First-principles data

| Formula | Symmetry | experimental value | Method | Remark | Result |
|---|---|---|---|---|---|
| Y3Si | Cmcm | - | DFT-r2SCAN | - | largest atomic moment 0.24 μB; magnetisation 0.00 T; size of the spin polarisation at Fermi level 0.00 %; lead of parallel spins over the best other order -14.2 meV per magnetic atom |
| Au₂RuO₅ | #14 | - | DFT-r2SCAN | - | largest atomic moment 1.00 μB; magnetisation 0.00 T; size of the spin polarisation at Fermi level 0.00 %; lead of parallel spins over the best other order -67 meV per magnetic atom |
| CuRuO₃ | #1 | - | DFT-r2SCAN | - | largest atomic moment 0.95 μB; magnetisation 0.00 T; size of the spin polarisation at Fermi level 3 % |
| Cu₂Zr₂O₅ | #2 | - | DFT-r2SCAN | - | largest atomic moment 0.60 μB; magnetisation 0.03 T; size of the spin polarisation at Fermi level 5 %; lead of parallel spins over the best other order -13 meV per magnetic atom |
| Nb₇Fe₈Sb₈ | #216 | - | DFT-r2SCAN | - | largest atomic moment 1.62 μB; magnetisation 0.00 T; size of the spin polarisation at Fermi level 0.00 %; lead of parallel spins over the best other order -18 meV per magnetic atom |
| Cu4MgO3 | P21/m | - | DFT-r2SCAN | - | largest atomic moment 0.57 μB; magnetisation 0.00 T; size of the spin polarisation at Fermi level 0.00 %; lead of parallel spins over the best other order -110 meV per magnetic atom |
| Fe4VSe5 | P21/m | - | r2SCAN+rVV10 | - | largest atomic moment 3.08 μB; magnetisation 0.00 T |
| Mn₂MoO₆ | #136 | - | r2SCAN+U | - | largest atomic moment 3.34 μB; magnetisation 0.00 T; lead of parallel spins over the best other order -9 meV per magnetic atom |
| Li₂FeP₄O₁₂ | #7 | - | r2SCAN+U | the magnetic order is undecided | largest atomic moment 3.43 μB; magnetisation 0.00 T; lead of parallel spins over the best other order 0.0 meV per magnetic atom |
| SrIr₂O₅ | #136 | - | r2SCAN+rVV10 | the magnetic order is undecided | largest atomic moment 0.36 μB; magnetisation 0.19 T; size of the spin polarisation at Fermi level 15 %; lead of parallel spins over the best other order 2 meV per magnetic atom |
| Cr₂Si | #139 | - | DFT-r2SCAN | - | largest atomic moment 1.39 μB; magnetisation 0.00 T; size of the spin polarisation at Fermi level 0.00 %; lead of parallel spins over the best other order -24 meV per magnetic atom |
| KFe2Ge3O8(OH)3 | P63/m | - | r2SCAN+U | - | largest atomic moment 4.03 μB; magnetisation 0.00 T; lead of parallel spins over the best other order -7 meV per magnetic atom |
| V₃Fe₂C₂ | #139 | - | DFT-r2SCAN | - | largest atomic moment 2.05 μB; magnetisation 0.48 T; size of the spin polarisation at Fermi level 82 % |
| AgMnSbO4F2 | P21/c | - | r2SCAN+U+rVV10 | - | largest atomic moment 2.61 μB; magnetisation 0.00 T; lead of parallel spins over the best other order -9 meV per magnetic atom |
| LiMnF4 | P21/c | - | r2SCAN+U | the magnetic order is undecided | largest atomic moment 3.28 μB; magnetisation 0.71 T; lead of parallel spins over the best other order 0.0 meV per magnetic atom |
| In₃Ti₂S₈ | #44 | - | DFT-r2SCAN | - | largest atomic moment 0.39 μB; magnetisation 0.00 T; lead of parallel spins over the best other order -3 meV per magnetic atom |
| BaNi₂SiO₆ | #2 | - | r2SCAN+U | the magnetic order is undecided | largest atomic moment 1.66 μB; magnetisation 0.13 T; lead of parallel spins over the best other order -17 meV per magnetic atom |
| MgMoCo | #40 | - | DFT-r2SCAN | - | largest atomic moment 2.09 μB; size of the spin polarisation at Fermi level 37 % |
| La₃TiO₆ | #11 | - | r2SCAN+U | - | largest atomic moment 0.60 μB; magnetisation 0.00 T; lead of parallel spins over the best other order -51 meV per magnetic atom |
| Ta2Fe3Cu | P63/mmc | - | DFT-r2SCAN | - | largest atomic moment 2.28 μB; magnetisation 0.00 T; size of the spin polarisation at Fermi level 0.00 %; lead of parallel spins over the best other order -57.4 meV per magnetic atom |
| SrLaAl | #139 | - | DFT-r2SCAN | the magnetic order is undecided | largest atomic moment 0.14 μB; magnetisation 0.07 T; size of the spin polarisation at Fermi level 2 % |
| MnCoGe | #186 | MnCoGe (TiNiSi type, Pnma): saturation moment per atom = 1.38 μB; MnCoGe (hexagonal Ni2In-type, P63/mmc): ordered moment = 2.4 μB (for Mn, NMR) | DFT-r2SCAN | the magnetic order is undecided | largest atomic moment 3.54 μB; magnetisation 0.00 T; size of the spin polarisation at Fermi level 0.00 %; lead of parallel spins over the best other order -1 meV per magnetic atom |
| RhHfO4 | P21/m | - | DFT-r2SCAN | - | largest atomic moment 0.46 μB; magnetisation 0.00 T; lead of parallel spins over the best other order -2.5 meV per magnetic atom |
| IrVO₃ | #6 | - | r2SCAN+U | the magnetic order is undecided | largest atomic moment 0.88 μB; magnetisation 0.23 T; size of the spin polarisation at Fermi level 5 %; lead of parallel spins over the best other order 0.0 meV per magnetic atom |